Calculated properties

Crystal; Space group; Case; experiment; Theory; Remark; Result
Zn2Mg2Se3Te; Cm; -; -; PBEsol; -; electron effective mass 0.12 m_0
B1 strontium oxide; -; -2.4% strain along the [111] axis, no transverse cell relaxation; unstrained SrO (Fm-3m): highest zone-centre phonon 227 cm⁻¹ (infrared dielectric response); PBEsol; without LO-TO splitting; highest optical phonon frequency at Γ 222 cm-1
Al5Ga3As8; R3m; -; -; PBEsol; -; volume 22.8 Å³ per atom
Al2GaScN4; P2/m; -; -; MACE-MPA-0+D3(BJ) (machine-learned potential); -; bulk modulus B 220 GPa
Ga5N3As2; R3m; (10-10) plane strained biaxially by +2%; -; SOGGA; -; "energy difference ΔE with respect to the unstrained lattice 8.645 meV per atom; mean in-plane stress σ∥ (positive = tensile) 4.429 GPa"
NiGaO3; P63/mmc; +1% biaxial strain in the (11-20) plane, other dimensions held; -; SevenNet-0 (machine-learned potential); without LO-TO splitting; highest optical phonon frequency at Γ 570 cm-1
Pb2ZrNbO6; R3m; -; -; AM05; -; theoretical energy gap 0.00 eV
BiInK2I4Br2; P1; -; -; HSE06; -; volume 45.4 Å³ per atom
Ag2GeMoN4; I-4; -; -; SOGGA; -; theoretical minimum vertical band gap 0.478 eV
Hf5BN4; I4/m; -; -; HSE06; without LO-TO splitting; highest optical phonon frequency at Γ 695 cm-1
Re4S4Te3Se; R3m; (0001) plane strained biaxially by -0.5%; -; rMS-RPBEl; -; "energy difference ΔE with respect to the unstrained lattice 0.607 meV per atom; mean in-plane stress σ∥ (positive = tensile) -0.879 GPa"
Cu2GeSeTe2; Cmc21; -; -; PET-OMat-S (machine-learned potential); -; bulk modulus B 52 GPa
WAu2S4; I-42m; fixed Ag2WS4 cell; -; r²SCAN+rVV10; -; "average distance from each atom to its closest neighbor 2.329 Å; average nearest-neighbor distance at the 4-coordinate Au site 2.512 Å"
TiSi5C6; P3m1; -; -; ωB97X; -; theoretical energy gap 6.16 eV
In3Y2La; P4/mmm; -; -; WC; -; N(E) within ~0.2 eV of EF 0.544 states/eV per atom
nickel diantimonide; Fm-3m; fixed PtSb2 cell; -; r²SCAN; without LO-TO splitting; highest optical phonon frequency at Γ 94 cm-1
D022 titanium trialuminide; I4/mmm; -; formation enthalpy -146.4 kJ/mol (DO22, 298 K); LAK; -; formation enthalpy -0.43 eV per atom
alpha′-Ag3In; Pm-3m; -; volume 17.79 Å³/atom (diffraction); PET-OMAD-S (machine-learned potential); -; volume 17.8 Å³ per atom
LuNaPo2; R-3m; +2.4% strain along the [11-20] axis, no transverse cell relaxation; -; r²SCAN; -; total (electronic + ionic) dielectric constant 16.2
Cu7P; Fm-3m; -; -; PBEsol; -; minimum optical phonon frequency ω_min at the Γ point (imaginary modes negative) 48.39 cm-1
PtAuBi3; P21/m; -; -; PBEsol; -; bulk modulus B 66 GPa
Fe2YSi2; I4/mmm; -; -; HSE06; -; N(E) within ~0.2 eV of EF 0.433 states/eV per atom
Au2PtMg3; P4/mmm; -; -; r²SCAN; -; "lattice parameter along the a axis 3.183 Å; cell parameter along the c axis 9.956 Å; crystal density 10.90 g cm⁻³; average distance from each atom to its closest neighbor 2.780 Å"
ZnBeMg2Se4; I-42m; -; -; HISS+SOC; -; minimum optical phonon frequency ω_min at the Γ point (imaginary modes negative) 88.34 cm-1